Compound, Space group, Case, Method, Remark, Result, experiment
LaCo2Ga2B, P4/mmm, +1.12% shear strain between [100] and [001], hybrid DFT (HSE06), -, net spin moment 0.3 Bohr magnetons per atom, -
rhodium gallium germanide (Rh2Ga2Ge), P-3m1, same cell size and shape as Co2Ga2Ge, hybrid DFT (HSE06), -, calculated bandgap 0.0 eV, -
palladium antimonide (PdSb2), Pnnm, -1.2% [010] uniaxial strain, PET-OMAD-S (machine-learned potential), -, V/N 23 Å^3/atom, unstrained PdSb2 (Pa-3): volume 22.51 Å³/atom (diffraction)
ZrTiAs2, P63mc, -, SevenNet-l3i5 (machine-learned potential), -, C44 83.96 GPa; Poisson's ratio (Voigt–Reuss–Hill average) 0.309; longitudinal sound velocity vl (polycrystalline) 5.256 km/s; vt (polycrystal) 2.766 km/s; ΘD (elastic) 343.8 K, -
NbRh3, Pm-3m, -3% biaxial strain in the (111) plane, DFT (LDA), without LO-TO splitting, maximum zone-center phonon frequency (no LO-TO splitting) 276 cm⁻¹, -
Ga2AsSb, Pmn21, -, SCAN, doubtful: the gap is so narrow that the bands may be crossed or inverted, calculated bandgap 0.0 eV, "GaAs0.5Sb0.5 (alloy, F-43m): band gap 0.81 eV"
Ag2Ga2S3Te, C2, +1.5% biaxial strain in the (001) plane, DFT (LDA), -, V/N 23 Å^3/atom, -
Sc2Rb2F4Br3Cl, I4mm, under biaxial strain of -1.5% in the (001) plane, hybrid DFT (HSE06), -, calculated smallest direct gap 5.183 eV, -